Computed values

| Formula | Symmetry | System | Functional | Remark | Result | experiment |
|---|---|---|---|---|---|---|
| Se6SnTaTi | - | freestanding sheet | DFT-PBEsol | - | mean density of states in a window of roughly ±0.2 eV centred on EF 0.211 states/eV per atom | - |
| Sr2ScNbO6 | C2/c | - | DFT-PBEsol | - | frequency of the lowest Γ-point optical mode (negative values denote imaginary frequencies) -62.44 cm^-1 | - |
| MnO3V | No. 155 | - | RPBE | - | largest atomic spin magnetic moment 4.079 μB | - |
| STeW | - | freestanding sheet, biaxial in-plane strain ε = +0.5% | PBE0@PBE | doubtful | ionisation energy 4.87 eV | - |
| V5CN4 | R-3m | -2% biaxial strain in the (11-20) plane | PET-OMAD-S (machine-learned potential) | - | strain energy 11.38 meV atom⁻¹; mean biaxial stress (tension positive) -10.78 GPa | - |
| As2B2GaP | No. 156 | - | DFT (r2SCAN) | - | mean density of states in a window of roughly ±0.2 eV centred on EF 0.088 states/eV per atom | - |
| AgCu3O2 | No. 64 | +2% biaxial strain in (001), no Poisson relaxation | r2SCAN+D3(BJ) | - | theoretical minimum direct band gap 0.729 eV | - |
| SSeSn4Te2 | No. 6 | - | DFT (r2SCAN) | - | hole eff. mass (directional harmonic avg.) 0.298 m₀ | - |
| HfZrSi2O8 | P2 | - | DFT (LDA) | - | average electron effective mass 1.58 m₀ | - |
| NbRb3Se4 | No. 121 | - | DFT-PBE | - | volume per atom 46.7 Å^3/atom | - |
| half-Heusler TiCoSb | F-43m | +2.4% biaxial strain in the (111) plane | DFT-PBE | - | static εr 33.1 | - |
| Co6MoZr | No. 25 | - | EAM (force field) | without LO-TO splitting | highest phonon wavenumber at q = 0 (without LO–TO splitting) 306 cm^-1 | - |
| Si2GeSn | P-4m2 | +1.2% biaxial strain in the (001) plane | PET-OMat-S (machine-learned potential) | without LO-TO splitting | highest phonon wavenumber at q = 0 (without LO–TO splitting) 357 cm^-1 | - |
| GaIn3N4 | No. 6 | - | hybrid DFT (HSE06) | - | theoretical minimum direct band gap 1.072 eV | - |
| LiCdPO4 | Pnma | -2.25% uniaxial strain along [100] | DFT-PBEsol | - | first-shell O bond distance (max.) 1.567 Å; average Poisson strain 0.699 % | - |
| cubic barium metastannate | - | -0.5% axial strain in the [111] direction | PBE0@PBE | - | theoretical minimum direct band gap 3.739 eV | unstrained BaSnO3 (cubic perovskite, Pm-3m): smallest direct gap 3.1 eV (single crystal, optical transmission) |